Computed values

- SnMgO₂ (P4mm, no. 99): HSE06@PBE calculated minimum direct energy gap 2.473 eV
- 3R-moly disulfide (R3m, no. 160), +0.75% [0001]/[112̄0] shear strain: GFN1-xTB (tight binding) (remark: doubtful: it relaxed to a cell whose proportions differ from the given one's by over 8%; without LO-TO splitting) highest phonon wavenumber at q = 0 (without LO–TO splitting) 403 cm^-1; vs experiment: unstrained MoS2 (P63/mmc): highest zone-centre phonon 470 cm⁻¹ (300 K, infrared reflectivity)
- ZnHgS₂ (P6₃mc, no. 186), [112̄0] axis strained uniaxially by +2.4%: WC E_strain 1.733 meV atom⁻¹, uniaxial stress (+ tensile, − compressive) 1.032 GPa
- W₂ZnCdO₈ (P2, no. 3): DFT-PBEsol minimum distance from Zn to its nearest neighbors 2.051 Å, d_max from Zn to its first coordination shell 2.298 Å
- ZnSiPBi (R3m, no. 160), under 0.5 GPa pressure: AM05 (remark: doubtful: the k-mesh, or the interpolation on it, may be too coarse) density of states at the Fermi energy 0.646 states/eV per atom, Fermi velocity averaged over the Fermi surface 5.778 10⁵ m/s
- YAl3N4 (Pm-3m), on the lattice of ScAl3N4: WC electron effective mass m* 0.31 m_0
- Ni₃Ca₂O₅ (Immm, no. 71): PBE+U calculated band gap on the k-point mesh, which may exceed the true gap (0 if below 0.1 eV) 0.00 eV
- 1T-hafnium(IV) sulfide (P3̄m1, no. 164): PBE+D3(BJ) calculated bandgap energy 0.85 eV; vs experiment: band gap 1.96 eV (1T octahedral layered)
- low quartz (silicon(IV) oxide), under 5 GPa pressure: DFT-PBE calculated bandgap energy 6.04 eV; vs experiment: SiO2 (quartz, P3121) at ambient pressure: band gap 9.3 eV (single crystal, 298 K, indirect)
- D022 titanium trialuminide (I4/mmm, no. 139): DFT-r2SCAN C13 50.04 GPa, C33 236.7 GPa, C44 104.6 GPa, Voigt-Reuss-Hill Poisson ratio ν_VRH 0.172, longitudinal sound velocity v_l (polycrystalline) 8.461 km/s, polycrystalline transverse sound velocity 5.325 km/s; vs experiment: C13 45.5 GPa (tetragonal, single crystal), C33 217.5 GPa (tetragonal, single crystal), C44 92 GPa (tetragonal, single crystal), Poisson's ratio 0.196 (ultrasonic pulse echo)
- CuNiCo (Cm, no. 8): DFT-r2SCAN D(E) averaged from about 0.2 eV below to about 0.2 eV above E_F 0.909 states/eV per atom, spin polarisation in the vicinity of the Fermi level -67.82 %, maximum spin magnetic moment on a single atom 2.028 μB
- V₃LuO₉ (P2₁/m, no. 11): PBE+U length of lattice vector a 5.053 Å, lattice parameter b 7.128 Å, lattice parameter c 7.864 Å, angle between the a and c axes of the conventional cell 92.40 degrees
- AgNi2Al (P3m1), -1.2% biaxial strain in the (10-10) plane: DFT-PBE magnetic moment 0.09 μB/atom
- AlTiC₂ (P4/mmm, no. 123): WC D(E) averaged from about 0.2 eV below to about 0.2 eV above E_F 0.520 states/eV per atom, Fermi velocity averaged over the Fermi surface 4.267 10⁵ m/s
- Si₃GeO₈ (C2, no. 5), +3.38% [010]/[001] shear strain: DFT-PBEsol electron effective mass m* 0.60 m_0
- tin monocarbide (SnC) (P6₃/mmc, no. 194): DFT-PBEsol (remark: doubtful) D(E) averaged from about 0.2 eV below to about 0.2 eV above E_F 0.078 states/eV per atom
- SnTiSi₂O₈ (P4̄m2, no. 115): rigid-ion Morse (force field) incompressibility 103 GPa
- Al₂ScN₃ (P3m1, no. 156), biaxial ε_∥ = -1%, (0001) plane: AM05 E_strain 2.636 meV atom⁻¹, mean in-plane stress σ_∥ (positive = tensile) -3.749 GPa
- Ga₄Al (P4/nbm, no. 125): DFT-PBEsol (remark: doubtful) average nearest-neighbor distance ⟨d_NN⟩ 2.634 Å
- Dy2Co3Cu9Si7 (P-6): DFT-PBE cell volume per atom 13.6 A^3/atom
- In5Al2P2As5 (R3m), +2% uniaxial strain along [0001]: DFT-PBEsol cell volume per atom 26.1 A^3/atom
- Bi₄GeTe₇ (P3̄m1, no. 164): r2SCAN+rVV10 cell volume per atom 33.6 A^3/atom
- NbTaNa₂O₆ (P4/mmm, no. 123), biaxial ε_∥ = -1%, (001) plane: HSE06@PBE calculated bandgap energy 3.57 eV
- AuLiS (Fddd, no. 70): PBE+D3(BJ) (remark: without LO-TO splitting) highest phonon wavenumber at q = 0 (without LO–TO splitting) 393 cm^-1
- In2Ga3AsN4 (P1), +2.4% uniaxial strain along [001]: DFT-PBEsol cell volume per atom 14.9 A^3/atom
- wurtzite zinc monosulfide (P6₃mc, no. 186), biaxial ε_∥ = -0.5%, (0001) plane: DFT-PBE ε(0) 9.1; vs experiment: ZnS (sphalerite, F-43m): static permittivity 8.32 (single crystal, clamped (constant strain))
- Sc₂SeTe₂, free-standing 2D crystal, -1.2% in-plane uniaxial strain perpendicular to the shortest lattice vector: DFT-PBEsol average nearest-neighbor distance ⟨d_NN⟩ 2.757 Å, geometric thickness (center to center of the outermost atoms) 6.680 Å, minimum distance from Sc to its nearest neighbors 2.606 Å, d_max from Sc to its first coordination shell 2.999 Å, in-plane transverse strain 0.299 %
- PtPdGeSi (Pm, no. 6): AM05 (remark: doubtful: it includes the strain energy of another functional's geometry) formation energy -0.58 eV/atom
- LiYTe2 (R-3m): HSE06@PBE calculated bandgap energy 1.54 eV
- Hf₃Si₄Ge₇ (Cm, no. 8): DFT-PBE formation energy 0.02 eV/atom
- C (R-3): GW (G0W0@PBE) calculated minimum direct energy gap 6.039 eV; vs experiment: C (diamond, Fd-3m): smallest direct gap 7.4 eV (300 K)
- NbTaSe₅ (Pmn2₁, no. 31): MS2 hole effective mass (harmonic mean over directions) 0.689 m_0